First-principles data

C52H46O4 (P-1), at 1 GPa | rVV10 | cell volume per atom 9 A^3/atom [measured: C52H46O4 (P-1) at ambient pressure: volume = 9.51 Å³/atom (100 K, diffraction)]
C3I3N3 (R-3c) | HSE06+D3(BJ) (remark: without LO-TO splitting) | highest phonon wavenumber at q = 0 (without LO–TO splitting) 1496 cm^-1 [measured: C3I3N3 (R3m): highest zone-centre phonon = 2172 cm⁻¹ (78 K, Raman)]
LaOs2Ga2C (P4/mmm) | r2SCAN+SOC | average DOS within approximately ±0.2 eV of the Fermi level 0.523 states/eV per atom
ZnSb2O6 (C2), on the lattice of ZnV2O6 | DFT (r2SCAN) (remark: doubtful: the cells may differ in a second way, such as a distortion that only some of them made, so their differences needn't come from the stated change) | median optical transition energy 7.263 eV
CoScC (P4_2/mmc, no. 131), antiferromagnetic order between adjacent (110) planes | DFT (r2SCAN) (remark: doubtful) | maximum site-projected spin moment 1.250 μ_B
Kr (P63/mmc), -1% uniaxial strain along [1-100] | TASK (remark: doubtful) | hole effective mass (harmonic mean over directions) 3.918 m₀
ZrAg2Rb2Se4 (C222, no. 21), pressurized to 2 GPa | DFT (r2SCAN) | hole effective mass (harmonic mean over directions) 0.938 m₀ | median optical transition energy 5.370 eV
ordered Ag2Cd0.5Hg0.5Br4 (Amm2, no. 38) | MN15-L | median optical transition energy 7.344 eV
ordered Zr2Al0.5In0.5 (Cm, no. 8) | r2SCAN+rVV10 | average DOS within approximately ±0.4 eV of the Fermi level 0.895 states/eV per atom
AlB3N3As (P-6m2, no. 187) | DFT (LDA) | cell volume per atom 13 A^3/atom
ordered Ba0.5Sr0.25Ca0.25S (P2/m, no. 10) | DFT (r2SCAN) (remark: doubtful) | conduction-band effective mass 0.45 m₀
YbHOSe (P2_1/m, no. 11) | DFT-PBEsol | ε_s 14